Compound & Symmetry & System & observed & Functional & Volume [Å³ per atom] \\
\hline
Cu3BiCs2S4 & #12 & - & - & r²SCANh & 26 \\
ordered MgTe0.25Se0.75 & #160 & - & - & r²SCAN+rVV10 & 28 \\
CsKSrSi4 & P213 & - & - & r²SCAN & 31 \\
monoclinic MoY2O6 & - & no spin & MoY2O6 (C2/c): volume 12.70 Å³/atom (diffraction) & r²SCAN & 13 \\